FeB-type PtY by B3LYP -> mean atomic volume 22.9 Å^3/atom
rock-salt NaBr (space group Fm3̄m) by revPBE -> incompressibility 16 GPa; vs experiment: bulk modulus 20 GPa (298 K)
KV4O10 (space group Cmcm) by BLYP (remark: it relaxed far from the starting structure; without LO-TO splitting) -> highest optical phonon frequency at Γ 1023 cm^-1
Ti4Ni2O (space group Fd-3m) by HSE06+D3 -> net magnetization 0.47 Bohr magnetons per atom
3R-ZrCl₂ by vdW-DF-cx -> formation energy -1.89 eV/atom; vs experiment: ZrCl2 (phase not stated): formation enthalpy -502 kJ/mol (298.15 K)
In₂Li₂SiSe₆ (space group Cc), on the r2SCAN+rVV10 structure by an optimally tuned hybrid with spin-orbit coupling -> computed band gap 3.03 eV; vs experiment: band gap 2.54 eV (powder)
spinel Co₃S₄ by rVV10 -> m_spin(Co) 0.86 μB
CoLuC₂ (space group Amm2) by BLYP -> longitudinal sound velocity 5.52 km s⁻¹, transverse sound speed cT 3.10 km s⁻¹, ΘD 444 K; vs experiment: Debye temperature 444 K (orthorhombic CeNiC2-type, calorimetric, low temperature specific heat)
Ti₃SiC₂ MAX phase by LDA -> mean atomic volume 11.5 Å^3/atom; vs experiment: volume 11.96 Å³/atom (diffraction)
perovskite YTiO3 (space group Pnma) by r2SCAN+D3 -> a-axis lattice constant 5.696 Å, length of lattice vector b 7.567 Å, unit cell dimension c 5.285 Å; vs experiment: a = 5.679 Å (293 K, diffraction, on the paper's own axes)
GaYBa₂Te₅ (space group Cmc2₁) by PBEsol -> formation energy -1.31 eV/atom
BaV₂O₆·H₂O (space group P2₁2₁2₁) by HSE06+D3 -> computed band gap 4.88 eV
orthorhombic perovskite FeTbO₃ by HSEsol (remark: in its own antiferromagnetic order; 4f moments left out) -> net magnetization 0.00 Bohr magnetons per atom
scheelite-type CaMoO4 (space group I41/a) by SCAN -> shear modulus (isotropic average) 37.8 GPa, aggregate Young's modulus 98.7 GPa, Poisson coefficient ν in the isotropic approximation 0.306, second-order elastic constant C11 144 GPa, second-order elastic constant C12 66.3 GPa, second-order elastic constant C13 54.1 GPa; vs experiment: shear modulus 39.84 GPa (293 K, Hill average from single-crystal elastic constants), Young's modulus 103 GPa, Poisson's ratio 0.29, C11 144.7 GPa (tetragonal, single crystal, 298 K), C12 64.8 GPa (single crystal, 293 K), C13 44.8 GPa (single crystal, 293 K)
δ-PbCsI₃ (space group Pnma) by rev-vdW-DF2 -> mean atomic volume 44.6 Å^3/atom; vs experiment: volume 47.46 Å³/atom (295 K, diffraction)
trirutile Ta₂CoO₆ by r2SCAN+D3 -> a-axis lattice constant 4.745 Å, unit cell dimension c 9.177 Å; vs experiment: a = 4.738, c = 9.176 Å (295 K, neutron powder diffraction)
Cr2AlC MAX phase (space group P63/mmc) by AM05 -> mean atomic volume 10.8 Å^3/atom
α-IrLi₂O₃ (space group C2/m) by revPBE -> a-axis lattice constant 5.383 Å, length of lattice vector b 8.557 Å, unit cell dimension c 5.292 Å, lattice angle β 110.77 degrees; vs experiment: a = 5.175, b = 8.936, c = 5.119 Å (single crystal, 295 K, single-crystal X-ray diffraction, on the paper's own axes)
MgSrF₄ (space group P2₁) by r2SCANh -> mean atomic volume 13.1 Å^3/atom; vs experiment: volume 13.31 Å³/atom (298 K, diffraction)
MgBr₂ (space group P3̄m1) by BLYP (remark: it relaxed far from the starting structure) -> formation energy -1.60 eV/atom; vs experiment: formation enthalpy -524.3 kJ/mol (hexagonal, 298 K)
Mo₃Ni₂O₈ (space group P6₃mc) by PBE+U -> formation energy -1.62 eV/atom
Heusler AlZrPd₂ (space group Fm3̄m) by HSE06 -> a-axis lattice constant 6.426 Å; vs experiment: a = 6.406 Å (polycrystal, powder XRD)
HgF₂ (space group Fm3̄m) by HSE06+D3 -> a-axis lattice constant 5.527 Å; vs experiment: a = 5.54 Å (fluorite type)
hexagonal Pd2Ge (space group P-62m) by PBE0 -> mean atomic volume 14.9 Å^3/atom